| Crystal | Space group | Case | measured | Method | Remark | Result |
|---|---|---|---|---|---|---|
| In$_4$Ga$_2$P$_5$As | No. 6 | biaxially strained by -2% in the (100) plane | - | PBE | - | calculated E$_g$ (direct) 0.347 eV |
| K2Ag2SeTe | P4mm | +2.4% uniaxial strain along [001] | - | PET-OMat-S+D3(BJ) (machine-learned potential) | without LO-TO splitting | ω$_{max}$(Γ) 147 cm-1 |
| Sn$_6$S | No. 163 | biaxially strained by +0.5% in the (0001) plane | - | rev-vdW-DF2 | - | cell parameter a 6.303 Å; c-axis length 10.78 Å; density 6.665 g/cc; avg. NN distance r$_{NN}$ 2.865 Å; shortest S–X distance (X in the first shell) 2.865 Å; distance from S to its farthest first-shell neighbor 2.865 Å |
| InSe | - | isolated sheet, uniaxial ΔL/L$_0$ = +1.2% along the in-plane direction orthogonal to a shortest lattice vector | - | PBE0@PBE | - | calculated energy band gap 2.7 eV |
| Al4As3P | P-43m | - | - | r2SCAN+D3(BJ) | - | Voigt–Reuss–Hill shear modulus 47.07 GPa; polycrystalline Young's modulus (Hill) 118.7 GPa; stiffness matrix element C11 124.8 GPa; stiffness matrix element C12 61.44 GPa; stiffness matrix element C44 61.36 GPa |
| orthorhombic Ca$_2$Si | No. 62 | under uniaxial strain of -2% in the [010] direction | - | SevenNet-0+D3(BJ) (machine-learned potential) | - | total energy per atom referenced to zero strain 1.091 meV atom⁻¹; uniaxial stress (tension positive) -0.739 GPa |
| H$_2$ZnSO$_5$ | No. 2 | biaxially strained by -1.2% in the (100) plane | unstrained H2ZnSO5 (C2/c): volume 9.83 Å³/atom (diffraction) | r²SCAN | - | average volume per atom 10 Å³/atom |
| ReMo2S5Se | P3m1 | [1-100], [0001] shear strain component = +1.8% | - | PBE+D3(BJ) | - | avg. NN distance r$_{NN}$ 2.410 Å; shortest Se–X distance (X in the first shell) 2.518 Å; distance from Se to its farthest first-shell neighbor 2.521 Å |